DFT results

We ran LDA on HfO₆SiSn in P2 (-1.5% uniaxial strain along [010]) and found that its average volume per atom is 20 Å^3/atom.
We ran PBE+D3(BJ) on InGa2As3 in I-4m2 (+2.4% biaxial strain in the (001) plane, other dimensions held) and found that its lowest zone-center optical phonon frequency (negative if imaginary) is 56.01 cm⁻¹.
When Ge₂N₄Si in I-42d (-1.5% uniaxial strain along [100]) is calculated with PBE, the unit cell dimension c is 6.693 Å, the mass density is 4.990 g/cm³, the average nearest-neighbor distance ⟨d_NN⟩ is 1.782 Å, the d_min(Ge–first shell) is 1.861 Å, the longest Ge–X distance (X = first-shell neighbor) is 1.863 Å and the mean lateral strain ε_lat is 0.522 %.
We ran PBE on a 2D form of Te₂W and found that its valence band maximum below the vacuum level is 4.6 eV.
We ran HSE06@PBE on ordered KTa₀.₅Nb₀.₅O₃ in P4mm (-1.6% biaxial strain in the (001) plane) and found that its theoretical smallest valence-to-conduction band gap at the same k-point is 4.415 eV.
When TiCd in P4/nmm is calculated with PBEsol, the unit-cell edge length a is 2.867 Å, the unit cell dimension c is 8.875 Å, the mass density is 7.299 g/cm³ and the average nearest-neighbor distance ⟨d_NN⟩ is 2.837 Å. Experiment gives it a = 2.904, c = 8.954 Å (X-ray powder photographs).
When ordered CoGe₀.₂₅Si₀.₇₅ in P2₁ (+1.2% uniaxial strain along [010]) is calculated with GFN1-xTB (tight binding), the strain energy per atom is 0.479 meV per atom and the uniaxial stress σ (positive in tension) is 1.206 GPa.
When a 2D form of HfS₂Se₂V (-1% uniaxial strain along a shortest lattice vector) is calculated with MACE-MPA-0 (machine-learned potential), the strain energy per atom is 0.730 meV per atom and the in-plane uniaxial stress (+ tensile, − compressive) is -0.654 N/m.
We ran PBEsol on MgO₅Se₂ in C2/c and found that its aggregate shear-wave velocity V_S is 2.745 km s⁻¹ and its Θ_D (elastic) is 382.9 K.
We ran PBEsol on Co₂Ni₂Pt in R-3m (-0.8% biaxial strain in the (0001) plane) and found that its magnetization M is 1.0 Bohr magnetons per atom.
We ran HSE06 on Cl₃F₃Sc₂ in P-6m2 (on the lattice of Lu2F3Cl3) and found that its theoretical smallest valence-to-conduction band gap at the same k-point is 3.586 eV.
We ran PBEsol on BeCd₂HgS₄ in Pmm2 and found that its shear modulus (VRH average) is 22.49 GPa and its Young's modulus (Voigt–Reuss–Hill average) is 60.56 GPa.
We ran PBEsol on Fe₆NiPt in P4/mmm (-0.5% uniaxial strain along [100]) and found that its magnetization M is 2.1 Bohr magnetons per atom.
When ordered CdSe₀.₅Te₀.₅ in R-3m (+3% shear strain between [1-100] and [0001]) is calculated with PET-MAD-S 1.6 (machine-learned potential), the strain energy per atom is 2.175 meV per atom and the τ is 0.910 GPa.
When Hg₃SSe₂ in I-4m2 is calculated with PBE, the C44 is 20.90 GPa, the ν (Hill average) is 0.359, the v_L (polycrystal) is 2.937 km s⁻¹, the aggregate shear-wave velocity V_S is 1.375 km s⁻¹ and the Θ_D (elastic) is 148.8 K.
When a 2D form of Ge₂S₅SbSc is calculated with PBEsol (remark: doubtful), the valence band maximum below the vacuum level is 6.3 eV.
When Cu₄MgS₄Se in R3m is calculated with PET-OMat-S (machine-learned potential), the average volume per atom is 19 Å^3/atom.
We ran RPBE on LiO₄V₂ spinel and found that its density of electronic states g(E) within roughly 0.4 eV on either side of the Fermi level is 0.580 states/eV per atom, its spin polarization around the Fermi energy is 79.88 % and its largest local magnetic moment (spin contribution) is 1.327 μB.
We ran revPBE on AlPt₃ in Pm-3m (+1.6% biaxial strain in the (001) plane) and found that its density of electronic states g(E) within roughly 0.2 eV on either side of the Fermi level is 0.727 states/eV per atom, its mean Fermi velocity ⟨v_F⟩ is 3.622 10⁵ m/s, its strain energy per atom is 6.878 meV per atom and its average in-plane stress (tensile positive) is 4.220 GPa.
We ran PBE on NbO₆Pb₂Ru in P4/mmm (+2% biaxial strain in the (001) plane) and found that its ε_⊥ (normal to the (001) plane) is -1.159 %.
We ran HSE06@PBE on tetragonal GeO₂ and found that its theoretical smallest valence-to-conduction band gap at the same k-point is 2.961 eV. In the lab, it shows a band gap of 4.6 eV (rutile, single crystal, spectroscopic ellipsometry).
When CaIn₂Si₂ in P4mm (+1% uniaxial strain along [001]) is calculated with PBEsol, the density of electronic states g(E) within roughly 0.2 eV on either side of the Fermi level is 0.165 states/eV per atom, the strain energy per atom is 0.326 meV per atom and the uniaxial stress σ (positive in tension) is 0.558 GPa.
When TiCuAl in I4mm (on the lattice of NiCuAl) is calculated with PBEsol, the C13 is 270.1 GPa, the C33 is 342.8 GPa, the C44 is 122.1 GPa, the ħω_p (directional average) is 3.924 eV, the ħω_p,ab is 3.992 eV and the ħω_p,c is 3.784 eV.
When ordered Ge₀.₂₅Si₀.₇₅ in Imm2 is calculated with GW (G0W0@PBE), the theoretical smallest valence-to-conduction band gap at the same k-point is 1.095 eV.